First-principles data

## titanium carbide Ti₄C₃ (space group R3m), uniaxially strained by -1% along [0001]
GFN1-xTB (tight binding) results
mean atomic volume: 11 Å³/atom

## WMo3Ru12 (space group Pmm2), -2% uniaxial strain along [001]
DFT (PBEsol) results
mean atomic volume: 14 Å³/atom

## strontium iron zirconium oxide SrFe₂ZrO₆ (space group P4/mmm), at 8 GPa
MACE-MPA-0 (machine-learned potential) results
mean atomic volume: 11 Å³/atom

## barium zirconium titanium oxide Ba₃ZrTi₂O₉ (space group P4/mmm), biaxially strained by +3% in the (100) plane
rigid-ion Morse (force field) results
mean atomic volume: 14 Å³/atom

## Na₃Ag₃O₂I₂ (space group P-4m2), biaxially strained by +1% in the (001) plane
DFT (PBEsol) results
mean atomic volume: 20 Å³/atom

## ScRh6C2Se2 (space group Pm)
DFT (PBEsol) results
mean atomic volume: 14 Å³/atom

## potassium lutetium sulfide (KLuS₂) (space group R-3m)
DFT (PBEsol) results
mean atomic volume: 24 Å³/atom
experiment: volume = 24.61 Å³/atom (301 K, diffraction)

## WMo3N4 (space group P2/m), +1.2% biaxial strain in the (010) plane
DFT (PBEsol) results
mean atomic volume: 10 Å³/atom

## barium aluminum tantalate (Ba₂AlTaO₆) (space group P4/mmm)
MACE-MPA-0 (machine-learned potential) results
mean atomic volume: 13 Å³/atom

## cadmium zinc mercury telluride CdZnHg₂Te₄ (space group P-42m), uniaxially strained by +3% along [001]
CHGNet 0.3.0 (machine-learned potential) results
mean atomic volume: 35 Å³/atom

## barium bismuth tantalum oxide Ba₂BiTaO₆ (space group Pmm2), biaxially strained by +1.5% in the (100) plane
PET-OMAD-S (machine-learned potential) results
mean atomic volume: 18 Å³/atom

## ZnHgSSe (space group P3m1), at 1 GPa
DFT (PBE) results
mean atomic volume: 25 Å³/atom